According to PBEsol, Ga$_2$AlP$_3$ in P6$_3$mc, #186 has an average volume per atom of 20.2 Å3/atom.
According to PBEsol, trirutile-type Li2MoF6 in P42/mnm has an average volume per atom of 11.1 Å3/atom. In the lab, Li2MoF6 (P42/mnm) shows a volume of 11.21 Å³/atom (diffraction).